Crystal, Space group, Theory, Refractive index, Optical birefringence, measured
hexagonal strontium nickelate, -, "r2SCAN, of the electrons alone, at long wavelengths", 2.390, 0.707, -
double perovskite YBa₂SbO₆, -, "r2SCAN, of the electrons alone, at long wavelengths", 1.990, 0.000, -
Na₂S₂O₈ (sodium peroxydisulfate), No. 2, "r2SCAN, of the electrons alone, at long wavelengths", 1.523, 0.139, -
wolframite-type magnesium molybdate, -, "r2SCAN, of the electrons alone, at long wavelengths", 2.118, 0.260, "MgMoO4 (C2/m): refractive index 1.84 (powder, at 589 nm, greatest principal value, grain immersion in white light)"
Li₇Na₂As₃, No. 123, "r2SCAN, of the electrons alone, at long wavelengths", 2.648, 0.004, -
ZrLi₂S₃, No. 15, "r2SCAN, of the electrons alone, at long wavelengths", 2.660, 0.289, -
LaSBr (lanthanum sulfide bromide), No. 129, "PBE, of the electrons alone", 2.366, 0.110, -
K₂SnF₆ (potassium hexafluorostannate), No. 136, "r2SCAN, of the electrons alone, at long wavelengths", 1.353, 0.011, -